Q: What does r²SCAN give for Ho3TaN4 (space group Pm-3m)?
A: The D_calc is 11.62 g/cc and the electronic density of states at the Fermi level N(EF) is 0.192 per eV per atom.

Task: estimate the r²SCAN+rVV10 result for LaHBr2 (space group P6_3/mmc).
Answer: D_calc 4.91 g/cc, ΔE vs. competing phases -43 meV per atom and cohesive energy Ec 4.22 eV atom⁻¹

Task: estimate the r²SCAN+rVV10 result for CuB9N9I (space group P-6).
Answer: formation enthalpy -1.3 eV atom⁻¹

Task: estimate the r²SCAN result for Gd5O4(SeO3)2Br3 (space group C2/m) (remark: the magnetic order is undecided).
Answer: maximum local magnetic moment 6.87 μB, spontaneous magnetization 0.00 T and min(E_non-FM) − EFM -3 meV per magnetic atom

Q: What does PBE give for Sc2FeH2 (space group I4/mmm)?
A: The average volume per atom is 12 Å3/atom.

Q: What does r²SCAN+rVV10 give for La2BiI2 (space group P-3m1)?
A: The average volume per atom is 40 Å3/atom.

Task: estimate the r²SCAN result for In2Ti3TeO12 (space group C2).
Answer: magnetic moment 0.0 Bohr magnetons per atom

Task: estimate the r²SCAN+U result for CdVF4 (space group P21/c).
Answer: average volume per atom 13 Å3/atom

Task: estimate the r²SCAN result for NpCo2Al (space group Fm-3m).
Answer: formation enthalpy -0.2 eV atom⁻¹

Q: What does PBE give for ScRuB4 (space group Cmmm)?
A: The magnetic moment is 0.0 Bohr magnetons per atom.

Task: estimate the r²SCAN result for Gd2ONH (space group P3m1).
Answer: average volume per atom 14 Å3/atom

Q: What does r²SCAN give for CeThN2 (space group P4/nmm)?
A: The magnetic moment is 0.2 Bohr magnetons per atom.

Q: What does HSE06 give for Ba8Hg2O7I2 (space group C222)?
A: The calculated band gap Eg is 1.8 eV.

Task: estimate the HSE06 result for β-HfNBr.
Answer: calculated minimum vertical gap between the valence and conduction bands 3.49 eV

Q: What does r²SCAN0 give for CdSnF6 (space group R-3)?
A: The average volume per atom is 16 Å3/atom.
In the lab, it shows a volume of 15.06 Å³/atom (diffraction).

Task: estimate the PBE result for LaLu2BiO6 (space group Pmc2_1) (spin-paired calculation).
Answer: D_calc 8.86 g/cc and cohesive energy Ec 6.28 eV atom⁻¹

Q: What does HSE06 give for KNa3Si4 (space group Cc)?
A: The calculated band gap Eg is 1.7 eV.

Q: What does r²SCAN give for AgInTe2 (space group R-3m)?
A: The D_calc is 7.29 g/cc, the ΔE vs. competing phases is 115 meV per atom, the cohesive energy Ec is 2.71 eV atom⁻¹ and the electronic density of states at the Fermi level N(EF) is 0.54 per eV per atom.
When AgInTe2 (I-42d) is measured, the cohesive energy is 2.68 eV per atom (heat of atomization). When AgInTe2 (chalcopyrite, I-42d) is measured, the density is 6.08 g/cm³.

Q: What does r²SCAN+rVV10 give for Cs2AgF6 (space group I4/mmm) (spin-paired calculation)?
A: The formation enthalpy is -2.0 eV atom⁻¹.

Q: What does r²SCAN+U give for MnSbF8 (space group C2/c)?
A: The average volume per atom is 13 Å3/atom.

Task: estimate the r²SCAN+rVV10 result for CsTlY2Te4 (space group P63/mmc).
Answer: magnetic moment 0.0 Bohr magnetons per atom

Q: What does r²SCAN give for Si5O8Br4 (space group I-4)?
A: The formation enthalpy is -2.4 eV atom⁻¹.

Task: estimate the r²SCAN result for Be2Ti2N3 (space group R-3m).
Answer: formation enthalpy -1.4 eV atom⁻¹

Q: What does r²SCAN+U give for Al2CrMoO6 (space group R3)?
A: The average volume per atom is 10 Å3/atom.